Computed values

Crystal & Symmetry & System & Method & Cell volume per atom [Å3/atom] & experiment \\
\hline
Cu2ZnSnTe2Se2 & C2 & - & HSE06+D3 & 24.8 & - \\
TiO$_2$-II & - & - & HSE & 10.1 & TiO2 (P42/mnm): volume 10.41 Å³/atom (diffraction) \\
orthorhombic Na$_4$La$_3$Sn$_4$ & Immm & spin polarization neglected & r²SCAN & 29.3 & - \\
triclinic Y$_{11}$CrF$_{36}$ & P1 & - & r²SCAN & 11.5 & - \\
orthorhombic Cu$_2$SnSe$_2$S & Cmc2$_1$ & - & HSE & 22.5 & - \\
cubic ordered In$_{1.5}$Ga$_{0.5}$O$_3$ & Ia-3 & spin polarization neglected & r²SCAN & 12.3 & - \\
monoclinic Ho$_2$C$_2$Se & C2/c & - & r²SCAN & 17.8 & - \\
monoclinic Sr$_{16}$Sc$_{31}$InO$_{64}$ & Cm & - & r²SCAN & 12.6 & - \\
rhombohedral Ti$_3$WC$_4$ & R-3m & - & GGA-PBEsol & 10.0 & - \\
hexagonal MnNiGa & - & - & r²SCAN & 13.0 & - \\
orthorhombic DyCoSi & Pnma & - & r²SCAN & 16.6 & volume 16.86 Å³/atom (diffraction) \\
cubic ScMo & Pm-3m & - & r2SCAN+rVV10 & 18.5 & - \\
monoclinic Zn$_{15}$PtO$_{16}$ & Cm & - & r²SCAN & 12.1 & - \\
monoclinic Ba$_2$La$_2$O$_5$ & C2/m & - & r²SCAN & 19.7 & - \\
cubic ordered ZnTe$_{0.875}$S$_{0.125}$ & F-43m & - & r²SCAN & 27.4 & - \\
tetragonal HgZn$_7$Sn$_8$As$_{16}$ & I-4 & - & HSEsol & 25.1 & - \\
trigonal Tl$_2$S & P31m & - & r2SCAN+rVV10 & 28.9 & Tl2S (R3): volume 28.91 Å³/atom (diffraction) \\
tetragonal Ti$_5$Co$_3$ & P4/mmm & - & r²SCAN & 14.2 & - \\
LaCdPO & P4/nmm & - & HSE & 19.9 & - \\
trigonal PbCu$_2$SiS$_4$ & P3$_2$21 & - & r²SCAN & 20.0 & - \\
cubic La$_{32}$N$_{31}$Se & Pm-3m & - & r²SCAN & 18.9 & - \\
monoclinic CaY$_2$Te$_4$ & P2/m & - & r²SCAN & 34.9 & - \\
monoclinic Er$_2$Pd$_5$Au$_5$ & C2/m & - & r²SCAN & 17.3 & - \\
TiIr7 & Fm-3m & - & r²SCAN & 14.2 & - \\